First-principles data

Q: What does DFT (PBE) give for Ir₃Ru₄Lu₄As₆ in I4/mmm?
A: The magnetic moment is 0.00 μB per atom.

Q: What does r²SCAN+U give for Ba2GdMoO6 in C2/m?
A: The V/N is 15.2 Å^3/atom.

Task: estimate the r²SCAN+rVV10 result for Cr₂S₃ in Pnma.
Answer: V/N 17.8 Å^3/atom

Q: What does r2SCAN meta-GGA give for Li3MnRhO5 in C2/m?
A: The theoretical energy gap is 1.34 eV.

Task: estimate the r²SCAN+U result for Mn₂CaSrO₆ in P6̄m2.
Answer: theoretical direct gap E_g^dir 2.68 eV

Q: What does r2SCAN meta-GGA give for InPt₂Th₂ in Cmmm?
A: The V/N is 24.7 Å^3/atom.

Task: estimate the r2SCAN meta-GGA result for Mo₂SrBaO₆ in P4/mmm (no spin).
Answer: V/N 12.8 Å^3/atom

Q: What does r²SCAN+rVV10 give for β-BiKSe₂?
A: The V/N is 30.0 Å^3/atom.
Measurements on it find a volume of 30.22 Å³/atom (298 K, diffraction).

Task: estimate the r2SCAN meta-GGA result for IrF₇ in Aea2.
Answer: maximum atomic magnetic moment μ_max 0.78 μB, μ_0M 0.00 T and energy gain of the FM state over the most stable alternative spin configuration -8 meV per magnetic atom

Task: estimate the DFT (PBE) result for half-Heusler PbPtZr.
Answer: theoretical direct gap E_g^dir 1.31 eV

Q: What does HSE06 hybrid DFT give for Be₂SbO₂ in P2₁/c?
A: The theoretical energy gap is 0.57 eV.

Q: What does r2SCAN meta-GGA give for Li3AsSe3 in R3c?
A: The magnetic moment is 0.00 μB per atom.

Q: What does r2SCAN meta-GGA give for ZnPt₂Ni in I4/mmm?
A: The theoretical energy gap is 0.00 eV.

Q: What does HSE06 hybrid DFT give for HfO₂ in P3̄m1?
A: The theoretical direct gap E_g^dir is 6.53 eV.
Measurements on HfO2 (monoclinic, P21/c) find a smallest direct gap of 5.61 eV (powder, 300 K, diffuse reflectance).

Q: What does r2SCAN meta-GGA give for RuBa₂H₆ in Fm3̄m?
A: The current spin polarization P (maximized over direction) is 0.0 %, the maximum altermagnetic spin splitting is 0.00 eV and the mean altermagnetic band splitting is 0.000 eV.

Q: What does r2SCAN meta-GGA give for CuMnWO6 in P21?
A: The density ρ is 7.14 g/cc and the cohesive energy is 5.39 eV/atom.

Task: estimate the r²SCAN+rVV10 result for Bi₂AgNaTe₄ in Imma.
Answer: magnetic moment 0.00 μB per atom

Task: estimate the r²SCAN+U+rVV10 result for NiRb₂Cl₅ in P4/mmm.
Answer: density ρ 3.01 g/cc and decomposition energy ΔE_d (compound minus competing phases) 71 meV per atom

Task: estimate the r2SCAN meta-GGA result for Lu₃LaO₆ in P2₁/m.
Answer: V/N 13.9 Å^3/atom

Task: estimate the HSE06 hybrid DFT result for Na3Cd2IrO6 in C2/m.
Answer: theoretical energy gap 1.22 eV

Q: What does r²SCAN+U give for TiFeSiO₅ in Cc?
A: The maximum atomic magnetic moment μ_max is 3.52 μB, the μ_0M is 0.00 T and the energy gain of the FM state over the most stable alternative spin configuration is -8 meV per magnetic atom.

Task: estimate the r2SCAN meta-GGA result for MgZn2-type Al₂Hf.
Answer: density ρ 7.53 g/cc, decomposition energy ΔE_d (compound minus competing phases) -50 meV per atom, cohesive energy 5.03 eV/atom and DOS at E_F 0.28 per eV per atom
In experiments on it, the density is 7.532 g/cm³ (X-ray).

Q: What does PET-OMat, by classical dynamics give for Al₆Fe₃Nb in Pmm2 (temperature: 1200)?
A: The mean CLTE, 300 K to 1200 K (MD, universal potential) is 14.4 ppm/K.

Q: What does r2SCAN meta-GGA give for MnO2 in Pbcn?
A: The compression modulus is 239 GPa.
Measurements on MnO2 (pyrolusite, P42/mnm) find a bulk modulus of 260 GPa (isothermal).